LDA run on alpha-arsenic telluride (remark: without LO-TO splitting) finished: highest zone-center phonon = 194 cm-1 [experiment: highest zone-centre phonon 200 cm⁻¹ (alpha, monoclinic, powder, 300 K, Raman spectroscopy)]
SevenNet-l3i5 (machine-learned potential) run on BaGeLi2O4 (space group I-42m, tetragonal) (remark: without LO-TO splitting) finished: highest zone-center phonon = 672 cm-1
r²SCAN run on ilmenite-type manganese metastannate (remark: not the ground state; without LO-TO splitting) finished: highest zone-center phonon = 609 cm-1
GGA-PBEsol run on rocksaline MgMoN2 (remark: without LO-TO splitting) finished: highest zone-center phonon = 779 cm-1